DFT results

We ran non-SCC DFTB (tight binding) on 2H-silicon carbide in P63mc, #186 (-0.75% isotropic strain within the (0001) plane) (remark: without LO-TO splitting) and found that its maximum zone-center phonon frequency (no LO-TO splitting) is 828 1/cm. In experiments on unstrained SiC (3-layer polytype, F-43m), the highest zone-centre phonon is 795 cm⁻¹ (Raman).
We ran PET-MAD-S 1.6 (machine-learned potential) on Ta1 W1 in Cmmm, #65 (remark: without LO-TO splitting) and found that its maximum zone-center phonon frequency (no LO-TO splitting) is 165 1/cm.
We ran DFT (PBEsol) on O3-NaCoO2 in R-3m (+3% uniaxial strain along [1-100], other dimensions held) (remark: without LO-TO splitting) and found that its maximum zone-center phonon frequency (no LO-TO splitting) is 560 1/cm. In experiments on unstrained NaCoO2 (alpha, three-layer hexagonal cell, R-3m), the highest zone-centre phonon is 586.4 cm⁻¹ (powder, 300 K, Raman).
When SnSi3 in R3m (-1.5% uniaxial strain along [0001]) is calculated with CHGNet 0.3.0 (machine-learned potential) (remark: without LO-TO splitting), the maximum zone-center phonon frequency (no LO-TO splitting) is 349 1/cm.
We ran r2SCAN meta-GGA on TaRuCoAl in P4mm (remark: without LO-TO splitting) and found that its maximum zone-center phonon frequency (no LO-TO splitting) is 379 1/cm.
We ran PET-OMat-S (machine-learned potential) on γ-zirconium monohydride (remark: without LO-TO splitting) and found that its maximum zone-center phonon frequency (no LO-TO splitting) is 1295 1/cm.
We ran MACE-MPA-0 (machine-learned potential) on NbZrTa2Si8 in Amm2 (remark: without LO-TO splitting) and found that its maximum zone-center phonon frequency (no LO-TO splitting) is 413 1/cm.
When Mo1 Nb1 P3 Ta1 in R3, #146 is calculated with SevenNet-0 (machine-learned potential) (remark: without LO-TO splitting), the maximum zone-center phonon frequency (no LO-TO splitting) is 300 1/cm.
We ran DFT-LDA on TiSiO4 in P-6m2 (+1% uniaxial strain along [1-100]) (remark: without LO-TO splitting) and found that its maximum zone-center phonon frequency (no LO-TO splitting) is 1204 1/cm.
When Ga3PAs2 in Cm (+1% uniaxial strain along [010]) is calculated with DFT (PBE) (remark: without LO-TO splitting), the maximum zone-center phonon frequency (no LO-TO splitting) is 336 1/cm.
When rock-salt titanium nitride is calculated with DFT (PBE) (remark: without LO-TO splitting), the maximum zone-center phonon frequency (no LO-TO splitting) is 506 1/cm.
We ran PET-OMAD-S (machine-learned potential) on C1 Si3 in P-4m2, #115 (remark: without LO-TO splitting) and found that its maximum zone-center phonon frequency (no LO-TO splitting) is 648 1/cm.
We ran Stillinger-Weber (force field) on Cd1 S2 Zn1 in P-4m2, #115 (uniaxially strained by -4.5% along [100]) (remark: without LO-TO splitting) and found that its maximum zone-center phonon frequency (no LO-TO splitting) is 458 1/cm.
We ran AM05 on Cd3 Zn1 in Pm-3m, #221 (remark: without LO-TO splitting) and found that its maximum zone-center phonon frequency (no LO-TO splitting) is 143 1/cm.
We ran PET-OMAD-S (machine-learned potential) on Nb2 Re1 Ti1 in P2/m, #10 (+2.4% biaxial strain parallel to (001), zero out-of-plane strain) (remark: without LO-TO splitting) and found that its maximum zone-center phonon frequency (no LO-TO splitting) is 229 1/cm.
When zinc-blende boron nitride (uniaxially strained by +3% along [111]) is calculated with GFN1-xTB (tight binding) (remark: without LO-TO splitting), the maximum zone-center phonon frequency (no LO-TO splitting) is 1003 1/cm. In experiments on unstrained BN (zinc blende (cubic), F-43m), the highest zone-centre phonon is 1056 cm⁻¹ (Raman scattering).
When barium antimonate in P-31m, #162 (+1.2% isotropic strain within the (0001) plane) is calculated with DFT (PBE) (remark: without LO-TO splitting), the maximum zone-center phonon frequency (no LO-TO splitting) is 611 1/cm.
We ran DFT (PBEsol) on I1 Na1 Si1 Sr2 in P4mm, #99 ([100], [001] shear strain component = +6.75%) (remark: without LO-TO splitting) and found that its maximum zone-center phonon frequency (no LO-TO splitting) is 277 1/cm.
When B2 TiPt in Pm-3m, #221 is calculated with r2SCAN meta-GGA (remark: without LO-TO splitting), the maximum zone-center phonon frequency (no LO-TO splitting) is 143 1/cm.
We ran PET-OMat-S (machine-learned potential) on Ge3 N8 Si3 in C2, #5 (remark: without LO-TO splitting) and found that its maximum zone-center phonon frequency (no LO-TO splitting) is 893 1/cm.
When Mo1 S4 W1 in P-6m2, #187 (-1.2% isotropic strain within the (0001) plane) is calculated with PBE+D3(BJ) (remark: without LO-TO splitting), the maximum zone-center phonon frequency (no LO-TO splitting) is 472 1/cm.
When galena (PbS) in Fm-3m is calculated with rev-vdW-DF2 (remark: without LO-TO splitting), the maximum zone-center phonon frequency (no LO-TO splitting) is 69 1/cm. In experiments on PbS (Fm-3m), the highest zone-centre phonon is 65.04 cm⁻¹ (300 K, zone-centre TO phonon).
When a 2D sheet of S1 Se1 W1 is calculated with MACE-MPA-0 (machine-learned potential) (remark: without LO-TO splitting), the maximum zone-center phonon frequency (no LO-TO splitting) is 398 1/cm.
When Ni4N in P-43m is calculated with MACE-MPA-0 (machine-learned potential) (remark: without LO-TO splitting), the maximum zone-center phonon frequency (no LO-TO splitting) is 632 1/cm.
We ran PET-MAD-S 1.6 (machine-learned potential) on Cu1 In2 in P-3m1, #164 (at a pressure of 4 GPa) (remark: without LO-TO splitting) and found that its maximum zone-center phonon frequency (no LO-TO splitting) is 212 1/cm.
When a 2D sheet of Mo1 Se4 W1 (biaxially strained in plane by +2%) is calculated with GFN1-xTB (tight binding) (remark: without LO-TO splitting), the maximum zone-center phonon frequency (no LO-TO splitting) is 300 1/cm.
We ran rigid-ion Morse (force field) on rutile SnO2 in P42/mnm (+1.2% biaxial strain in the (110) plane) (remark: without LO-TO splitting) and found that its maximum zone-center phonon frequency (no LO-TO splitting) is 838 1/cm. In the lab, unstrained SnO2 (rutile, P42/mnm) shows a highest zone-centre phonon of 779.2 cm⁻¹ (powder, Raman).
We ran EAM (force field) on Co1 Fe1 Ni1 in P3m1, #156 (remark: without LO-TO splitting) and found that its maximum zone-center phonon frequency (no LO-TO splitting) is 266 1/cm.
We ran PET-OMat-S+D3(BJ) (machine-learned potential) on a sheet of SnHfSSe3 (remark: without LO-TO splitting) and found that its maximum zone-center phonon frequency (no LO-TO splitting) is 301 1/cm.
When Ge1 Si5 Sn2 in Cm, #8 is calculated with MACE-MPA-0 (machine-learned potential) (remark: without LO-TO splitting), the maximum zone-center phonon frequency (no LO-TO splitting) is 391 1/cm.
We ran optB88-vdW on double perovskite cesium silver indium bromide (remark: without LO-TO splitting) and found that its maximum zone-center phonon frequency (no LO-TO splitting) is 166 1/cm.
We ran PET-OMAD-S (machine-learned potential) on La1 Li1 in Pm-3m, #221 (in the unit cell of LaMg) (remark: without LO-TO splitting) and found that its maximum zone-center phonon frequency (no LO-TO splitting) is 275 1/cm.